1. trigonal Ta2K3As4O12Cl (space group P-3): HSE06 calculated Eg^dir 4.72 eV, calculated energy gap including spin-orbit interaction 4.26 eV
2. tetragonal Y-Sn compound YSn4(101) (space group I4/m): r2SCAN vacuum work function 4.2 eV
3. rhombohedral manganese cobalt ruthenium boride Mn2Co8Ru10B (space group R-3m): r2SCAN site magnetic moment (max.) 3.59 μ_B, saturation magnetisation μ_0M_s 0.00 T, Fermi-level spin polarization magnitude 0.00 %, magnetic energy difference ΔE = E_other − EFM (lowest-energy other order) -91 meV per magnetic atom
4. orthorhombic Sr-Ag-Sn compound Sr2Ag5Sn3 (space group Ibam), H interstitial (H(i)): r2SCAN single-atom hydrogen binding energy in the host -0.19 eV, effective volume of one added hydrogen atom 4.0 Å3, Δμ_tot of the cell upon incorporation of a single H atom 0.00 μ_B
5. tetragonal hafnium aluminum germanide HfAl2Ge (space group I4/mmm): r2SCAN theoretical density 7.50 g/cc, energy relative to the most stable decomposition products 33 meV/atom, atomisation energy per atom 4.74 eV atom⁻¹, DOS at EF 0.36 per eV per atom
6. monoclinic BeCs2SiTe4 (space group C2): r2SCAN enthalpy of formation -0.8 eV atom⁻¹
7. tetragonal mercury beryllium telluride HgBe3Te4 (space group I-42m), H interstitial (H(i)): r2SCAN+rVV10, against HSE06's band edges donor transition level below the conduction band minimum 1.24 eV, acceptor level above the VBM 0.69 eV, energy separation between the deepest defect level and the nearest band edge 0.69 eV, E_f(H_i⁺, EF = E_VBM) 1.31 eV
8. SrCaCuScO3S (space group P4/nmm): the study of doping limits (r2SCAN, against HSE06's band edges) Fermi-level limit for hole doping, measured upward from the top of the valence band -0.23 eV, CBM energy minus n-type Fermi-level pinning energy 2.05 eV
9. CsMg4B3N6 (space group C2/m): r2SCAN volume per atom 15 Å³ per atom
10. monoclinic DyI3O9 (space group P2_1/c): G0W0 with the Bethe-Salpeter equation (from r2SCAN) (remark: 4f levels left out) calculated optical band gap (G0W0-BSE) 4.65 eV, energy of the lowest-lying direct excitonic state at the G₀W₀+BSE level 4.71 eV, calculated exciton binding energy Eb accounted for in the optical band gap 1.07 eV
11. hexagonal manganese cobalt iridium boride Mn2Co8Ir10B (space group P6_3/mmc): r2SCAN (remark: the magnetic order is undecided) site magnetic moment (max.) 3.77 μ_B, saturation magnetisation μ_0M_s 0.00 T, Fermi-level spin polarization magnitude 0.00 %, magnetic energy difference ΔE = E_other − EFM (lowest-energy other order) -19 meV per magnetic atom
12. monoclinic nickel silicide Ni5Si4(101) (space group P2_1/m), no spin: r2SCAN surface formation energy 2.0 J/m^2
13. orthorhombic FeOF (space group Cmmm): r2SCAN+U site magnetic moment (max.) 3.96 μ_B, saturation magnetisation μ_0M_s 0.00 T, magnetic energy difference ΔE = E_other − EFM (lowest-energy other order) -201 meV per magnetic atom; vs measured: FeOF (tetragonal, P42/mnm): ordered moment 4.8 μB (for Fe, neutron diffraction)
14. tetragonal K2MgO4 (space group I-42d): r2SCAN volume per atom 15 Å³ per atom
15. Ni3RhPt2 (space group Cmmm): r2SCAN incompressibility 232 GPa
16. orthorhombic lithium zirconium oxide Li2ZrO3 (space group Cmmm): HSE06 calculated Eg 5.1 eV; vs measured: Li2ZrO3 (C2/c): smallest direct gap 5.5 eV (powder, UV-vis diffuse reflectance)